[DFT-r2SCAN] monoclinic CaLa2O6Pd (space group P21/c): gap slope with pressure = 22.7 meV/GPa, theoretical gap slope with log volume = -3.33 eV, theoretical least direct gap slope with log volume = -3.43 eV, hydrostatic bulk modulus = 147 GPa
[DFT-r2SCAN] monoclinic CsN9Sr (space group C2/c): gap slope with pressure = -26.3 meV/GPa, theoretical gap slope with log volume = 0.69 eV, theoretical least direct gap slope with log volume = 0.65 eV, hydrostatic bulk modulus = 26.4 GPa
[r²SCAN+U] cubic CrLaO3 (space group Pm-3m): gap slope with pressure = -14.0 meV/GPa, theoretical gap slope with log volume = 2.82 eV, theoretical least direct gap slope with log volume = -1.09 eV, log moment slope with log volume = 0.24, hydrostatic bulk modulus = 202 GPa; vs lab value: CrLaO3 (Pnma): bulk modulus 188 GPa (high-pressure neutron powder diffraction at room temperature)
[DFT-r2SCAN] orthorhombic CFrNO (space group Ima2): gap slope with pressure = 78.1 meV/GPa, theoretical gap slope with log volume = -1.40 eV, theoretical least direct gap slope with log volume = -1.40 eV, hydrostatic bulk modulus = 17.9 GPa
[r²SCAN+rVV10] orthorhombic In5P3S3 (space group Pmm2): gap slope with pressure = 39.5 meV/GPa, theoretical gap slope with log volume = -1.67 eV, theoretical least direct gap slope with log volume = -1.67 eV, hydrostatic bulk modulus = 42.3 GPa
[DFT-r2SCAN] SrGeV2O8 (space group C2/c): gap slope with pressure = 24.3 meV/GPa, theoretical gap slope with log volume = -1.60 eV, theoretical least direct gap slope with log volume = -1.03 eV, hydrostatic bulk modulus = 66.1 GPa
[r²SCAN+rVV10] triclinic AsSe2Te (space group P1): gap slope with pressure = 48.2 meV/GPa, theoretical gap slope with log volume = -0.35 eV, hydrostatic bulk modulus = 7.3 GPa
[DFT-r2SCAN] rhombohedral Al8Ge3Sr14 (space group R-3): gap slope with pressure = -20.8 meV/GPa, theoretical gap slope with log volume = 0.64 eV, theoretical least direct gap slope with log volume = 0.69 eV, hydrostatic bulk modulus = 30.8 GPa
[DFT-r2SCAN] BaSrGe (space group P4/nmm): gap slope with pressure = -79.9 meV/GPa, theoretical gap slope with log volume = 2.01 eV, theoretical least direct gap slope with log volume = 2.01 eV, hydrostatic bulk modulus = 25.2 GPa
[r²SCAN+rVV10] triclinic C8H5NO2 (space group P-1): gap slope with pressure = -62.6 meV/GPa, theoretical gap slope with log volume = 0.87 eV, theoretical least direct gap slope with log volume = 0.86 eV, hydrostatic bulk modulus = 13.9 GPa
[DFT-r2SCAN] tetragonal H4PtRb2 (space group P42/mnm): gap slope with pressure = 90.3 meV/GPa, theoretical gap slope with log volume = -1.42 eV, theoretical least direct gap slope with log volume = -1.54 eV, hydrostatic bulk modulus = 15.8 GPa
[r²SCAN+rVV10] orthorhombic Se3TaTl (space group Pnma): gap slope with pressure = -128 meV/GPa, theoretical gap slope with log volume = 4.41 eV, theoretical least direct gap slope with log volume = 4.09 eV, hydrostatic bulk modulus = 34.5 GPa
[DFT-r2SCAN] trigonal Ca5O15Ta4 (space group P-3c1): gap slope with pressure = 16.5 meV/GPa, theoretical gap slope with log volume = -2.54 eV, theoretical least direct gap slope with log volume = -2.54 eV, hydrostatic bulk modulus = 154 GPa
[r²SCAN+rVV10] C3H2AgN3O3 (space group P21/c): gap slope with pressure = -53.5 meV/GPa, theoretical gap slope with log volume = 1.44 eV, theoretical least direct gap slope with log volume = 2.03 eV, hydrostatic bulk modulus = 26.9 GPa
[DFT-r2SCAN] orthorhombic BiIn2O8Ru (space group Cmmm): gap slope with pressure = 0.7 meV/GPa, theoretical gap slope with log volume = -0.12 eV, theoretical least direct gap slope with log volume = -0.14 eV, log moment slope with log volume = 1.07, hydrostatic bulk modulus = 168 GPa
[r²SCAN+U] monoclinic O2W: gap slope with pressure = -4.5 meV/GPa, theoretical gap slope with log volume = 1.04 eV, theoretical least direct gap slope with log volume = 0.86 eV, log moment slope with log volume = 4.15, hydrostatic bulk modulus = 231 GPa